Within rev-vdW-DF2, C15 GdPt2 (remark: in its own antiferromagnetic order) is found to have a net moment of 0.0 μB/atom. In experiments on it, the saturation moment per atom is 2.26 μB.
Ruddlesden-Popper Ba3Zr2S7 (No. 136) was studied in PBE0, where its theoretical band gap equals 2.3 eV. In the lab, Ba3Zr2S7 (P42/mnm) shows a band gap of 1.28 eV (single crystal, 295 K, photoluminescence peak).
tetragonal Tl2Ba2CaCu2O8 (No. 139) was studied in BLYP, where its longitudinal speed of sound equals 4.24 km/s, its transverse speed of sound equals 2.35 km/s and its Debye temperature equals 308 K. Measurements on it find a Debye temperature of 255 K (calorimetric, low-temperature limit).
Within HSE06, monoclinic Cs2CO3 (No. 14) is found to have a lattice constant a of 6.155 Å, a lattice constant b of 10.109 Å, a lattice constant c of 8.490 Å and a cell angle β of 96.23 degrees.
Within BEEF-vdW, A15 V3Si (No. 223) is found to have a volume of 13 Å³/atom. Experiment gives it a volume of 13.15 Å³/atom (diffraction).
cubic double perovskite Ba2MgWO6 was studied in revTPSS, where its volume equals 13 Å³/atom. In the lab, Ba2MgWO6 (Fm-3m) shows a volume of 13.35 Å³/atom (diffraction).
Within r2SCAN, orthorhombic PdSe2 (remark: the highest polar mode's) is found to have a TO phonon at Γ of 250 cm⁻¹.
tetragonal Ni3P (No. 82) was studied in BEEF-vdW, where its isotropic shear modulus equals 55.2 GPa, its isotropic Young's modulus equals 151 GPa, its isotropic Poisson's ratio equals 0.367, its elastic constant C11 equals 244 GPa, its elastic constant C12 equals 168 GPa and its elastic constant C13 equals 155 GPa.